Calculated properties

Q: What does r2SCAN give for the (211) facet of tetragonal AgAl₂ (I4/mcm, No. 140)?
A: The vacuum work function is 4.23 eV.

Q: What does r²SCAN+rVV10 give for the (110) surface of RhIr4 (I4/m)?
A: The vacuum work function is 4.93 eV.

Q: What does r2SCAN give for orthorhombic PTi₃ (Cmcm, No. 63)?
A: The shear modulus is 72 GPa and the modulus of elasticity in tension is 185 GPa.

Task: estimate the r2SCAN result for DyMnO3 (P63cm) (remark: 4f moments left out; the magnetic order is undecided).
Answer: magnetization M 0.27 μ_B/atom

Q: What does r2SCAN give for ErZr2Sn (Cmcm)?
A: The average volume per atom is 23.7 A^3/atom.

Q: What does HSE06, as a correction to r²SCAN give for the (001) facet of monoclinic O₆SbScSr₂ (remark: from the mean of two faces 1.7 eV apart)?
A: The EA (HSE06) is 0.17 eV and the ionization energy (HSE06) is 5.95 eV.

Q: What does HSE06 give for monoclinic gallium(III) sulfide (Cc, No. 9)?
A: The computed smallest direct band-gap energy E_g,dir is 2.98 eV.
Experimentally, it has a band gap of 2.8 eV.

Q: What does r2SCAN give for Ni3Pd (I4/mmm)?
A: The largest atomic magnetic moment is 0.88 μB, the μ_0M_s is 0.67 T, the absolute value of the spin polarization at E_F is 78 % and the magnetic energy difference ΔE = E_other − E_FM (lowest-energy other order) is 85 meV per magnetic atom.
Measurements on Ni0.75Pd0.25 (alloy, Fm-3m) find a saturation moment per atom of 0.59 μB.

Q: What does r2SCAN give for Ag24NiP23S24 (Cm)?
A: The incompressibility is 58 GPa.

Q: What does r2SCAN give for a dilute Tb impurity in orthorhombic Nb₂TaW₂ (Cmcm, No. 63)?
A: The solution enthalpy ΔH_sol of terbium is 2.08 eV, the terbium solution energy E_sol at saturation is 2.08 eV and the volume change per Tb solute atom is 8.6 Å3.

Task: estimate the r2SCAN result for rhombohedral IrNaO₂ (R3̄m, No. 166).
Answer: formation energy -1.15 eV/atom

Task: estimate the r²SCAN+rVV10 result for the (111) facet of cubic NbOZr₃ (Pm3̄m, No. 221).
Answer: surface energy per unit area 2.17 J m-2

Q: What does r²SCAN+rVV10 give for BaCuScTe3 (Cmcm)?
A: The mass per unit volume is 5.99 g/cm^3, the energy relative to the most stable decomposition products is -27 meV per atom and the cohesive energy of the solid is 4.36 eV/atom.

Task: estimate the r2SCAN result for monoclinic CuS₄Y₅ (C2/m, No. 12).
Answer: mass per unit volume 4.89 g/cm^3, energy relative to the most stable decomposition products 18 meV per atom, cohesive energy of the solid 5.49 eV/atom and N(E_F) 0.43 per eV per atom

Task: estimate the r2SCAN result for hexagonal Fe₃Sn.
Answer: mass per unit volume 8.39 g/cm^3, energy relative to the most stable decomposition products 68 meV per atom, cohesive energy of the solid 4.23 eV/atom and N(E_F) 0.55 per eV per atom

Q: What does r2SCAN give for ZrMoN (P4/nmm) (wavelength: 633, thickness: 10)?
A: The b* is -7, the CIE 1976 a,b chroma is 7, the total solar absorptance of a smooth, flat surface is 48 %, the daylight transmittance at a film thickness of 10 nm is 32 %, the spectral width of the hyperbolic region is 0.00 eV and the reflectance difference between polarizations at 633 nm is 6 points.